Calculated properties

According to GFN1-xTB (tight binding), trigonal TiSSe [P-3m1, No. 164] (remark: doubtful: it relaxed to a cell whose proportions differ from the given one's by over 8%) has a density of states N(E) averaged over approximately E_F ± 0.2 eV of 0.629 states/eV per atom, a stiffness matrix element C11 of 99.27 GPa, a stiffness matrix element C12 of 23.51 GPa, a stiffness matrix element C13 of 25.88 GPa, a stiffness matrix element C33 of 78.36 GPa and a stiffness matrix element C44 of 0.01 GPa. At the PBEsol level, trigonal MoCrTaC3 [P3m1, No. 156] shows a cell volume per atom of 9.9 A^3/atom. According to rev-vdW-DF2, orthorhombic BN [Fmm2, No. 42] ((010) biaxial strain, ε_∥ = +1.5%, ε_⊥ = 0) has a calculated smallest valence-to-conduction band gap at the same k-point of 4.386 eV. When BN (hexagonal (layered), P63/mmc) is measured, the smallest direct gap is 6.42 eV (film, 300 K, photocurrent excitation spectroscopy). At the PBEsol level, Hf2Nb3C2N3 [C2/m] shows a shortest center-to-vertex distance in the Hf coordination polyhedron of 2.181 angstrom and a d_max from Hf to its first coordination shell of 2.268 angstrom. According to r2SCAN, tetragonal ZrNbSi2O8 [I-4m2, No. 119] (remark: doubtful: it includes the strain energy of another functional's geometry) has a ΔH_f of -3.12 eV/atom. According to PBE, tetragonal TiSnPb2O6 [P4mm, No. 99] has a cell volume per atom of 13.8 A^3/atom. At the PBEsol level, AlB2-type TaB2 [P6/mmm, No. 191] shows a density of states N(E) averaged over approximately E_F ± 0.2 eV of 0.339 states/eV per atom and an average v_F of 8.627 10⁵ m/s. According to r2SCAN+D3(BJ), monoclinic AlB7N8 [Cm, No. 8] (at p = 1 GPa) (remark: doubtful) has a m_h* (harmonic average over directions) of 1.066 m_0. According to PBE, InGaP2 [P3m1] has a ρ of 4.333 g/cm3, a mean NN distance of 2.437 angstrom, a lattice parameter a of 4.042 angstrom, a cell length c of 6.676 angstrom and an average P-site bond length (4 nearest neighbors) of 2.486 angstrom. According to LDA, tetragonal Si2GeSn [P-4m2, No. 115] (-3% [001] uniaxial strain, lateral dimensions fixed) has a wavenumber of the lowest-lying optical phonon at the Brillouin zone centre (negative if imaginary) of 63.74 cm⁻¹. According to MACE-MPA-0 (machine-learned potential), tetragonal NiPtMn6 [P4/mmm, No. 123] has a stiffness matrix element C44 of 131.6 GPa, a Poisson's ratio from the Hill-averaged bulk and shear moduli of 0.198, a longitudinal wave velocity of the polycrystalline aggregate of 4.919 km s⁻¹, a shear sound speed (polycrystalline) of 3.019 km s⁻¹ and a Debye temperature from elastic wave velocities of 427.3 K. At the HSE06@PBE level, monoclinic CdSbS2Br [C2/m, No. 12] (+3% axial strain in the [100] direction) shows a calculated band gap of 2.31 eV.